Computed values

| formula | space group | case | method | remark | result | experiment |
|---|---|---|---|---|---|---|
| ordered AlP0.5As0.5 | P-4m2 | biaxially strained by -2% in the (110) plane | r2SCAN meta-GGA | - | cell volume per atom 21 Å³/atom | - |
| Au3SF2 | Immm | uniaxially strained by +2.4% along [100], zero transverse strain | rVV10 | without LO-TO splitting | highest phonon wavenumber at q = 0 (without LO–TO splitting) 290 cm⁻¹ | - |
| cubic LaFeO3 | - | - | r2SCAN+SOC | - | DOS near EF (about ±0.4 eV) 0.301 states/eV per atom; largest local spin magnetic moment μ_spin 3.669 μB; maximum magnitude of the site-projected orbital moment 0.037 μB | LaFeO3 (Pnma): ordered moment = 4.4 μB (for Fe, 110 K, neutron powder diffraction) |
| ordered MnSe0.125Te0.875 | P3m1 | lattice parameters set to Zn8SeTe7 values | DFT (PBEsol) | without LO-TO splitting | highest phonon wavenumber at q = 0 (without LO–TO splitting) 237 cm⁻¹ | - |
| Zr4C5 | I4/m | - | DFT-LDA | - | DOS near EF (about ±0.2 eV) 0.445 states/eV per atom | - |
| SnPd2Cu | Fm-3m | - | HSE06 hybrid DFT | - | DOS near EF (about ±0.2 eV) 0.307 states/eV per atom; ⟨vF⟩ 11.46 10⁵ m/s | - |
| Ti2Cr | Cmcm | - | r2SCAN meta-GGA | - | distance from Ti to its farthest first-shell neighbor 3.068 Å | - |
| TaRu5Si4 | P4/mmm | -1.5% biaxial strain in the (110) plane | HSE06 hybrid DFT | - | calculated E_gap 0.0 eV | - |
| HgRh2O4 | Fd-3m | - | r2SCAN+D3(BJ)-ATM | - | calculated smallest direct gap 0.973 eV | - |
| ordered Ti0.5Zr0.5O2 | Pmc21 | lattice parameters set to TiGeO4 values | HSE06 hybrid DFT | - | calculated smallest direct gap 4.954 eV | unstrained Ti0.5Zr0.5O2 (alloy, Pbcn): band gap = 3.65 eV (diffuse reflectance at room temperature) |
| PtPdSn4 | P4/mmm | - | SOGGA | - | cell volume per atom 22 Å³/atom | - |
| Cu2VTeS3 | Cm | +1.5% biaxial strain in the (001) plane | rVV10 | - | cell volume per atom 23 Å³/atom | - |
| NaHBrI | Pm | - | rSCAN | - | calculated E_gap 4.0 eV | - |
| AlHf4N4 | I4/m | - | r2SCAN meta-GGA | - | cell volume per atom 12 Å³/atom | - |
| half-Heusler NbIrGe | - | -3% [111] uniaxial strain | TM | doubtful: the cell isn't fully relaxed | strain energy 9.340 meV/atom; uniaxial stress (tension positive) -7.901 GPa | - |
| HP1-SiS2 | - | +2.4% [010] uniaxial strain | N12-SX | - | calculated smallest direct gap 4.629 eV | - |